- BaAsF5 in P-1: r²SCAN average volume per atom 15.9 Å³/atom
- Pd12Ca2As7 in P-3: r²SCAN average volume per atom 17.0 Å³/atom
- TaZr2Te6 in C2/m: r2SCAN+rVV10 average volume per atom 29.6 Å³/atom
- CrCuO3 in C2/m: r2SCAN+U average volume per atom 9.8 Å³/atom
- W2O11P2 in P2_1/m: r²SCAN average volume per atom 12.9 Å³/atom
- ZrNpPbO6 in P-31c: r²SCAN average volume per atom 15.8 Å³/atom
- NiMn2Fe3(PO4)6 in P1: r2SCAN+U average volume per atom 11.9 Å³/atom
- TlHg3 in Pm-3m: r²SCAN average volume per atom 27.3 Å³/atom [experiment: volume = 24.72 Å³/atom (diffraction)]